| Formula | Space group | System | lab value | Theory | Remark | Calculated E<sub>gap</sub> [eV] |
|---|---|---|---|---|---|---|
| hexagonal BP | P6<sub>3</sub>/mmc, No. 194 | - | BP (F-43m): band gap = 2.0 eV (300 K) | MS2 | doubtful: the gap is so narrow that the bands may be crossed or inverted | 0.12 |
| Ni<sub>2</sub>GeSi | - | slab cut parallel to the (010) plane, about 12 Å thick, orientation given in the ordered crystal's axes, with tin in place of the outermost germanium | - | PBE | - | 0.00 |
| Au | - | slab cut parallel to the (110) plane, roughly 13 Å in thickness, outermost Au sites occupied by Ag | - | PBE | - | 0.00 |
| (100)-oriented alpha-PbO2-type GeO<sub>2</sub> surface | - | 8.7 Å thick film | bulk GeO2 (rutile, P42/mnm): band gap = 4.68 eV (10 K, optical absorption) | PBEsol | - | 1.76 |
| InGaTe5 | I-4 | (100) surface, 7.9 Å film | - | HSE06@PBE | - | 1.88 |
| (10-10)-oriented 2H-GaSb surface | - | 11.2 Å thick film | GaSb (P63mc): band gap = 0.84 eV (nanostructure, monochromated valence EELS onset) | LAK | - | 0.71 |
| (11-20)-oriented hexagonal Bi<sub>2</sub>AuAgSr<sub>2</sub> surface | P-6m2, No. 187 | 9.8 Å thick film | - | HSE06+D3(BJ) | - | 0.66 |
| monoclinic MoW<sub>3</sub>S<sub>6</sub>Se<sub>2</sub> | Cm, No. 8 | - | - | HSE06 | - | 1.41 |